Simulation summary

- MnGaGe (manganese gallium germanide) (space group P4/nmm): SOGGA magnetic moment 0.55 μB per atom; vs expt.: saturation moment per atom 0.5533 μB (4.2 K, saturation magnetization)